Calculated properties

Task: estimate the Boltzmann equation in r2SCAN, with Ge's mass set to 28.1 result for 2H-GeC (temperature: 300, mass of: Ge, mass: 28.1).
Answer: off-diagonal share of the phonon thermal conductivity at 300 K from r2SCAN Boltzmann transport with one atomic species assigned a different mass 0.02 %, four-phonon contribution to the total scattering rate of heat-carrying phonons at 300 K with one element's mass modified (BTE, r2SCAN) 1.3 %, κ-weighted median phonon MFP at 300 K with mass substitution on one element (Boltzmann transport, r2SCAN meta-GGA) 1005.3 nm, BTE-calculated LTC along the a axis at 300 K using r2SCAN with one element assigned a different mass 340.12 W m-1 K-1, b-axis lattice thermal conductivity at 300 K (BTE, r2SCAN) with the atomic mass of one element changed 340.12 W m-1 K-1 and c-axis lattice thermal conductivity at 300 K from the Boltzmann transport equation in r2SCAN with the atomic mass of one element altered 304.11 W m-1 K-1

Task: estimate the r2SCAN meta-GGA result for the (30-32) surface plane of TaSc2B6 in P6/mmm, no. 191.
Answer: WF 3.9 eV

Task: estimate the r2SCAN meta-GGA result for Mg14Ti7O12N9 in P-3m1.
Answer: visible light transmission (VLT) at 200 nm film thickness 14 % and reflectance R at λ = 555 nm 10 %

Task: estimate the Boltzmann equation in r2SCAN result for SiB4O8 in I-4, no. 82.
Answer: average phonon linewidth-to-frequency ratio at 300 K from the Boltzmann transport equation with r2SCAN 12.93 %

Task: estimate the HSE06 hybrid DFT result for BaGe4O9 in P321, no. 150.
Answer: thermal-conductivity-weighted median phonon mean free path at 300 K from HSE06 BTE calculations 14.8 nm and fraction of the scattering of heat-carrying phonons arising from four-phonon (4ph) processes in an HSE06 Boltzmann transport calculation at 300 K 10.1 %

Q: What does r2SCAN meta-GGA give for Pd4Rh4Ge in I4/mmm, no. 139?
A: The G is 71 GPa and the Young's modulus is 192 GPa.

Task: estimate the r2SCAN+U result for CuRbO in I4/mmm, no. 139.
Answer: volume 22 Å3/atom
Experimentally, it has a volume of 22.04 Å³/atom (diffraction).

Task: estimate the r2SCAN+rVV10 result for CaAg2O2Br2 in C2/m, no. 12.
Answer: E_f -1.1 eV per atom

Q: What does r2SCAN+U give for Cr3Fe5Bi8O24 in P1, no. 1?
A: The B0 is 122 GPa.

Task: estimate the r2SCAN+rVV10 result for the (010) surface plane of wurtzite-derived Mg2SbN3 in Cmc2_1, no. 36.
Answer: surface energy per unit area 1.7 J/m²

Q: What does r2SCAN+rVV10 give for Bi6Nd14O15 in Amm2, no. 38 (remark: 4f moments left out)?
A: The magnetization M is 0.0 μB/atom.

Task: estimate the r2SCAN meta-GGA result for Zn8N8H16ClF7 in P1, no. 1.
Answer: maximum thickness-shear electromechanical coupling coefficient k² 18.6 %, maximum effective transverse piezoelectric coefficient e31,f 0.31 C/m² and maximum energy harvesting figure of merit e31,f²/ε 1.3 GPa

Q: What does r2SCAN with independent particles and HSE06's gap, at 589 nm give for Nb2MgTl4O8 in C2/m, no. 12?
A: The birefringence at 589 nm (if below the direct band gap) is 0.025 and the refractive index at 589 nm (for photon energies below the direct gap) is 2.19.

Q: What does anisotropic Eliashberg theory in r2SCAN give for Zr4N3 in P4/mmm?
A: The Tc (anisotropic Eliashberg, r2SCAN) is 17.5 K.

Task: estimate the r2SCAN+U result for TiCaO3 in R-3, no. 148.
Answer: B0 151 GPa
Measurements on TiCaO3 (Pnma) find a bulk modulus of 176 GPa.

Task: estimate the r2SCAN+rVV10 result for SnCa3Te4 in Cmcm, no. 63.
Answer: mass density 4.85 g/cm³, energy above the convex hull of competing phases 34 meV atom⁻¹ and E_coh 4.00 eV per atom